Calculated properties

Crystal	Symmetry	System	Functional	Remark	Result	observed
Zr2AuCu	P4/mmm	-	HSE	-	density of states within about 0.2 eV of the Fermi level 0.845 states/eV per atom; mean Fermi velocity 3.139 10⁵ m/s	-
tetragonal SrAuCuGe2	I-4m2, tetragonal	-	GGA-PBEsol	-	lattice constant a 4.339 Å; lattice constant c 10.36 Å; density 8.401 g/cm³; mean distance to the nearest neighbour 2.692 Å; shortest distance from Sr to its first shell of neighbours 3.318 Å; longest distance from Sr to its first shell of neighbours 3.379 Å	-
rhombohedral Hg7SeTe6	R3m, rhombohedral	-	HSE	-	computed band gap 0.00 eV	-
trigonal BaAlP2O8	P-3m1, trigonal	-	HSE	-	computed band gap 0.00 eV	-
trigonal SrZnCdF6	P312, trigonal	-	SOGGA	-	static permittivity 8.2	-
MgLu2HfO6	R-3	-	mBJ	-	computed smallest direct gap 6.552 eV	-
rhombohedral V2IrC	R3m, rhombohedral	-	PET-OMAD-S (machine-learned potential)	-	shear modulus (Hill average) 129.9 GPa; Young's modulus (Hill average) 336.9 GPa; elastic constant C11 456.9 GPa; elastic constant C12 168.5 GPa; elastic constant C13 185.9 GPa; elastic constant C33 496.8 GPa	-
SrRh2As2	I4/mmm	-	HSE	-	volume 19.7 Å³/atom	-
rhombohedral TlCu2InCl6	R-3, rhombohedral	pressure: 4 GPa	HSE	-	computed smallest direct gap 3.468 eV	-
rhombohedral Ca2LaNbO6	R3, rhombohedral	-2% equibiaxial strain in (0001)	GGA-PBEsol	-	volume 13.9 Å³/atom	-
rhombohedral B7N6Sb	R3m, rhombohedral	-	rSCAN	doubtful: it includes the strain energy of another functional's geometry	energy of formation -0.72 eV/atom	-
MnFeNi	Imm2	-	SevenNet-0 (machine-learned potential)	-	shear modulus (Hill average) 56.51 GPa; Young's modulus (Hill average) 148.4 GPa; Poisson's ratio (Hill average) 0.313; longitudinal speed of sound in a polycrystal 4.943 km/s; transverse speed of sound in a polycrystal 2.579 km/s; elastic Debye temperature 385.8 K	MnFeNi (alloy, Fm-3m): shear modulus = 76.1 GPa (293 K)